DFT results

Calculations on RuVNi<sub>2</sub>Si<sub>8</sub> (#123) with PBE yield an energy of formation of -0.24 eV per atom.

Calculations on L12 TiNi<sub>3</sub> (#221) with PBEsol yield a density of states within about 0.2 eV of the Fermi level of 0.493 states/eV per atom, a mean Fermi velocity of 1.906 10⁵ m/s, a shear modulus (Hill average) of 107.1 GPa, a Young's modulus (Hill average) of 275.2 GPa, an elastic constant C11 of 318.4 GPa and an elastic constant C12 of 161.5 GPa.

Calculations on a nanosheet of HfPtSSe<sub>3</sub> with PBE (remark: doubtful) yield an ionization potential of 5.38 eV.

Measurements on TlSe (I4/mcm) find a volume of 28.02 Å³/atom (diffraction). With PBE, we obtain for thallium monoselenide (#225) a volume of 27.9 Å³ per atom.

Calculations on Ca<sub>2</sub>Co<sub>2</sub>In (#5) with PBE yield a net moment of 0.00 μB per atom.

With PET-OMAD-S (machine-learned potential), we obtain for ordered Ba<sub>0.5</sub>Ca<sub>0.5</sub>Si<sub>2</sub> (#10) an energy of formation of -0.40 eV per atom.

Calculations on HfZr (P-6m2) with LAK (remark: doubtful: it includes the strain energy of another functional's geometry) yield an energy of formation of 0.07 eV per atom.

Experiment gives unstrained TiO2 (anatase, I41/amd) a smallest direct gap of 3.5 eV. With vdW-DF-cx, we obtain for titanium(IV) oxide(B) (#12) (+0.75% [010] uniaxial strain) a computed smallest direct gap of 2.969 eV.

With PBEsol, we obtain for ordered Cd<sub>0.2</sub>Hg<sub>0.2</sub>Zn<sub>0.6</sub>Te (#8) (+3% [001] uniaxial strain) a lattice constant a of 22.72 Å, a lattice constant b of 4.353 Å, a lattice constant c of 6.446 Å, a density of 6.231 g/cm³, a mean distance to the nearest neighbour of 2.673 Å and a shortest distance from Hg to its first shell of neighbours of 2.814 Å.

Calculations on Sn<sub>2</sub>C (#74) (lattice parameters set to Ge<sub>2</sub>C values) with PBEsol yield a mean distance to the nearest neighbour of 1.898 Å and a mean distance from the Sn site to its first shell of neighbours of 2.109 Å.

Calculations on δ-WN (P-6m2) (-1.5% biaxial strain in the (0001) plane) with LDA yield a lowest optical phonon at the zone centre (negative if imaginary) of 501.4 cm⁻¹.

With AM05, we obtain for niobium monoarsenide (#225) a density of states within about 0.2 eV of the Fermi level of 0.860 states/eV per atom and a mean Fermi velocity of 5.483 10⁵ m/s.

With PBE, we obtain for Ba<sub>2</sub>ZrPbO<sub>6</sub> (#225) a volume of 15.7 Å³ per atom.

With HSE06, we obtain for In<sub>2</sub>Ga<sub>4</sub>As<sub>5</sub>Sb (#156) (remark: doubtful: the step to a band edge, which was taken from another method's bands, may not hold here) a computed band gap of 0.00 eV.

Calculations on Ta<sub>5</sub>N<sub>6</sub> (#193) ((0001) in-plane biaxial strain of -2%) with PBEsol yield a density of states within about 0.4 eV of the Fermi level of 0.266 states/eV per atom, an energy relative to the unstrained cell of 18.20 meV/atom and a mean in-plane stress, positive in tension of -13.72 GPa.

With SevenNet-l3i5 (machine-learned potential), we obtain for HfZr<sub>2</sub>SiN<sub>2</sub> (#38) (remark: without LO-TO splitting) a top optical phonon of 545 cm⁻¹.

Calculations on Au<sub>4</sub>NF (#215) (at p = 10 GPa) with PBEsol yield a density of 13.36 g/cm³, a longest distance from Au to its first shell of neighbours of 2.101 Å and a change in volume of -8.299 %.

Calculations on WMoRuO<sub>9</sub> (#99) ((110) in-plane biaxial strain of +1%) with PBEsol yield a strain normal to the (110) plane of -0.842 %.

Experiment gives FeCo (Pm-3m) a saturation moment per atom of 2.42 μB (magnetization). Calculations on B2 FeCo (#221) with BLYP yield a net moment of 2.23 μB per atom.

Calculations on InGaNAs (#6) (+0.5% [010] uniaxial strain) with PBEsol yield a volume of 18.6 Å³ per atom.

Calculations on Ga<sub>6</sub>N<sub>5</sub>As (#156) with AM05 (remark: doubtful: it includes the strain energy of another functional's geometry) yield an energy of formation of -0.44 eV per atom.

Calculations on layered LiCoO2 (R-3m) (+1.5% uniaxial strain along [0001], other dimensions held) with PBE yield a mean distance to the nearest neighbour of 1.984 Å, a shortest distance from Li to its first shell of neighbours of 2.125 Å and a longest distance from Li to its first shell of neighbours of 2.125 Å.

Experimentally, SrSnO3 (perovskite, Pnma) at ambient pressure has a density of 6.434 g/cm³ (from unit-cell volume). Calculations on cubic strontium tin oxide (at p = 10 GPa) with PBEsol yield a lattice constant a of 3.981 Å, a density of 6.693 g/cm³, a mean distance to the nearest neighbour of 2.155 Å, a shortest distance from Sr to its first shell of neighbours of 2.815 Å, a longest distance from Sr to its first shell of neighbours of 2.815 Å and a change in volume of -5.382 %.

With PBE+U, we obtain for CdCrNiO<sub>4</sub> (#63) a net moment of 0.00 μB per atom.